Simulation summary

crystal  space group  case  functional  remark  calculated Eg^dir [eV]  experiment
orthorhombic InAgS2  -  -  DFT-PBEsol  -  0.390  band gap = 1.98 eV (300 K, polarized electroreflectance)
ZnCu2SiSSe3  Cm  (010) surface, 11.5 Å film  DFT-HSE06  -  2.199  -
ScLuY2O6  P-6m2  (11-20) surface, 5.4 Å film  DFT-r2SCAN  -  2.959  -
Al2InNAs2  -  film, in (11-20) orientation,, about 8 Å thick (on the ordered crystal's own axes), with P for the outermost As  DFT-HSE06  -  1.651  -
BSe  R-3m  2D slab, 4 layers  HSE12  -  4.074  -
BaSrCdAs2  Cmc21  (110) surface, 8.7 Å film  DFT-r2SCAN  -  1.023  -
HgCd2Te3  -  film, in (010) orientation,, about 14 Å thick ({110} on the underlying cubic axes), with S for the outermost Te  DFT-HSE06  -  1.317  -
AgZnAsO4  I-4  (100) surface, 5.0 Å film  HISS+SOC  -  4.771  -
Mg2SSe  Pmmn  (010) surface, 21.3 Å film  DFT-HSE06  -  3.122  -
CdPb3SeTe3  Amm2  (010) surface, 22.0 Å film  HISS  doubtful: the cell's symmetry or starting geometry may have kept it from a lower structure  1.205  -
Sn3Ge2Se10  C2/m  2D slab, 2 layers  DFT-r2SCAN  -  0.505  -
Ag2O3  Fdd2  -  DFT-HSE06  -  1.929  -
NbSr2N3  C2/c  -  DFT-HSE06  -  3.458  -
Al2B2P3Sb  R3m  (11-20) surface, 7.3 Å film  DFT (LDA)  -  0.879  -
Sr2La2O5  Cmce  -  DFT-HSE06  -  4.949  -
TaWReS6  Cm  sheet, 2 layers  HSE12s+SOC  -  1.407  -
Hg3Cd2S3Se2  Imm2  (010) surface, 6.3 Å film  r2SCAN+D3(BJ)-ATM  -  1.124  -
Cd2KF5  Immm  (100) surface, 3.5 Å film  HISS  -  6.527  -
Na2ThF6  P321  (10-10) surface, 15.6 Å film  HISS  -  9.627  -
OsSi2  Cmce  -  HISS  -  1.832  -
Au2Cs3Br  P4/mmm  (110) surface, 11.9 Å film  DFT-HSE06  -  2.403  -
In2Ba2O5  C2/m  (001) surface, 11.9 Å film  DFT-HSE06  -  2.638  In2Ba2O5 (Ima2): optical gap = 2.94 eV (at an unstated temperature, by diffuse reflectance spectroscopy, on a polycrystal)
PdNa2H4  I4/mmm  -  DFT-PBEsol  -  2.156  -
BaZrP2  R-3m  (11-20) surface, 7.8 Å film  DFT-HSE06  -  0.889  -
BeP2  P4_12_12  (001) surface, 8.5 Å film  MS2  -  2.010  -
MgHg2SSe2  Cmc21  (010) surface, 10.9 Å film  DFT-HSE06  -  1.824  -
RhNbO4  I41md  -  DFT-HSE06  -  2.547  -
Sn2CdPb2S5  R-3m  (11-20) surface, 8.1 Å film  DFT-HSE06  -  1.946  -
Bi2OSF2  Pmc2_1  (110) surface, 6.9 Å film  DFT-HSE06  -  3.518  -
InAlSe2  P-1  (010) surface, 15.1 Å film  DFT-PBEsol  -  1.300  -
InPt2Hf2Sb  I-42d  (110) surface, 4.5 Å film  HSEsol  -  0.317  -
PbCs2F6  P-3m1  -  HISS+SOC  -  6.831  -